| Crystal | Symmetry | Case | experiment | Theory | Volume per atom [A^3/atom] |
|---|---|---|---|---|---|
| Ru5Co | Cmmm | - | - | SevenNet-0 (machine-learned potential) | 13.6 |
| Ba2CdSb2 | Cmc21 | - | - | DFT (r2SCAN) | 38.5 |
| C4H14I2CoN2O6 | P21/c | - | - | HISS | 13.2 |
| C10H14O4Pt | P-1 | -2.4% biaxial strain in the (001) plane | unstrained C10H14O4Pt (P-1): volume = 9.54 Å³/atom (200 K, diffraction) | r2SCAN+D3(BJ) | 8.8 |
| InGa4AlP6 | Pmm2 | +3% uniaxial strain along [001] | - | DFT-PBEsol | 21.2 |
| Ba2Ca2ZnCd | Amm2 | - | - | DFT (r2SCAN) | 41.2 |
| URhIn | P-62m | +0.5% biaxial strain in the (0001) plane | - | MACE-MPA-0 (machine-learned potential) | 21.0 |
| LiMgFeO3 | Imm2 | -0.75% uniaxial strain along [001] | - | PET-OMat-S (machine-learned potential) | 9.3 |